Calculated properties

1. NaBaP3O9 in #19: r²SCAN+rVV10 atomization energy per atom 5.50 eV/atom
2. ScAg2 in #139: revPBE lattice parameter a 3.600 Å, c-axis length 9.050 Å; vs expt.: a = 3.519, c = 8.992 Å (MoSi2 type)
3. CaV2O6 in #12: BEEF-vdW lattice parameter a 10.496 Å, b lattice parameter 3.675 Å, c-axis length 7.266 Å, β angle 102.53 °; vs expt.: a = 10.049, b = 3.671, c = 7.033 Å (powder XRD, on the paper's own axes)
4. Bi2Mo2O9 in P21/c: r²SCAN+rVV10 (remark: the highest of several in any direction) ωLO(q → 0) 922 cm⁻¹
5. cubic NaClO3: r²SCAN+D3 volume 13.7 Å³/atom; vs expt.: volume 14.18 Å³/atom (diffraction)
6. CdSiP2 chalcopyrite: optB88-vdW (remark: without LO-TO splitting) highest phonon wavenumber at q = 0 (without LO–TO splitting) 457 cm⁻¹
7. beta-brass (CuZn) in #221: DFT (PBEsol) bulk modulus K 138 GPa; vs expt.: bulk modulus 116.1 GPa (298 K, adiabatic, from single-crystal elastic constants, ultrasonic)
8. alpha-ZrW2O8: PBE+U bulk modulus K 92 GPa; vs expt.: bulk modulus 74.5 GPa (alpha, cubic, 300 K, resonant ultrasound)
9. C in #227, based on the r2SCAN crystal structure: CAM-B3LYP calculated Eg (direct) 10.14 eV; vs expt.: smallest direct gap 7.3 eV (ultraviolet reflectance with Kramers-Kronig analysis)
10. CsMnBr3 in #194: PBE+D3 μ_spin(Mn) 4.34 Bohr magnetons; vs expt.: ordered moment 3.5 μB (CsNiCl3 type, for Mn, 4.5 K)
11. beta-CdTeO3: r²SCAN+D3 volume 14.8 Å³/atom; vs expt.: volume 14.95 Å³/atom (293 K, diffraction)
12. CaB6 in #221: rVV10 modulus of elasticity in shear (isotropic) 85.6 GPa, Young's modulus (isotropic average) 216 GPa, Poisson's ratio (polycrystalline average) 0.262, elastic constant C11 434 GPa, elastic constant C12 10.0 GPa, elastic constant C13 10.0 GPa; vs expt.: Young's modulus 451.11 GPa (293 K)
13. tetragonal U3Si: vdW-DF2 (remark: in its own antiferromagnetic order) magnetization M 0.00 μB/atom
14. chalcopyrite CuGaS2 in #122: RPBE (remark: without LO-TO splitting) highest phonon wavenumber at q = 0 (without LO–TO splitting) 326 cm⁻¹; vs expt.: highest zone-centre phonon 372 cm⁻¹ (chalcopyrite, Raman spectroscopy)
15. tetragonal Ni3P: HSEsol bulk modulus K 224 GPa; vs expt.: bulk modulus 195 GPa (schreibersite, 298 K, isothermal, 3rd-order Birch-Murnaghan fit, powder and single-crystal data combined, synchrotron XRD compression)
16. ilmenite (FeTiO3): r²SCAN+U volume 10.6 Å³/atom; vs expt.: volume 10.53 Å³/atom (diffraction)
17. Tl2BiP2S7 in #15: r²SCAN+rVV10 enthalpy of formation -0.47 eV/atom
18. Tl2S in R3: optB88-vdW lattice parameter a 12.505 Å, c-axis length 18.317 Å; vs expt.: a = 12.15, c = 18.19 Å (diffraction)
19. tetragonal Mo2N: vdW-DF-cx enthalpy of formation -0.42 eV/atom; vs expt.: formation enthalpy -81.9 kJ/mol (at 298 K, by combustion calorimetry)
20. Fe7C3 in #62: HSE06+D3 (remark: in its own antiferromagnetic order) magnetization M 0.00 μB/atom
21. BaIn2O4 in #14: RPBE lattice parameter a 10.677 Å, b lattice parameter 5.975 Å, c-axis length 14.848 Å, β angle 110.42 °
22. Cs3Bi2Br9 in #164: r²SCAN-L volume 39.2 Å³/atom; vs expt.: volume 38.79 Å³/atom (diffraction)
23. orthorhombic CuGeO3: r²SCAN+D4 (remark: in its own antiferromagnetic order) magnetization M 0.00 μB/atom
24. 6H-B phase of Ba3NiSb2O9: PBE0 volume 13.9 Å³/atom; vs expt.: volume 14.15 Å³/atom (diffraction)
25. Ca3WO6 in P21/c: B3LYP lattice parameter a 5.573 Å, b lattice parameter 5.847 Å, c-axis length 9.792 Å, β angle 124.42 °; vs expt.: a = 5.54, b = 5.79 Å (powder XRD, on the paper's own axes)
26. MnV2O4 in Fd-3m: RPBE calculated electronic band gap 0.00 eV
27. Tl2O in R-3m: r²SCAN+rVV10 atomization energy per atom 3.20 eV/atom; vs expt.: cohesive energy 2.69 eV per atom (heats of formation)
28. LiEuPSe4 in #40: revPBE+D3 enthalpy of formation -0.91 eV/atom
29. cubic Laves phase LaAl2 in #227: revTPSS enthalpy of formation -0.51 eV/atom; vs expt.: formation enthalpy -0.52 eV/atom (298 K)
30. K3Cr2P3S12 in #14: r²SCAN0 (remark: it relaxed far from the starting structure) calculated Eg (direct) 4.04 eV
31. CeAl2 in Fd-3m: r²SCAN+D3 enthalpy of formation -0.50 eV/atom; vs expt.: formation enthalpy -0.518 eV per atom (give or take 0.021, at 300 K, by direct isoperibol calorimetry)
32. cubic perovskite KMgF3: B3LYP (remark: the highest polar mode's) TO phonon wavenumber at the Brillouin zone centre 432 cm⁻¹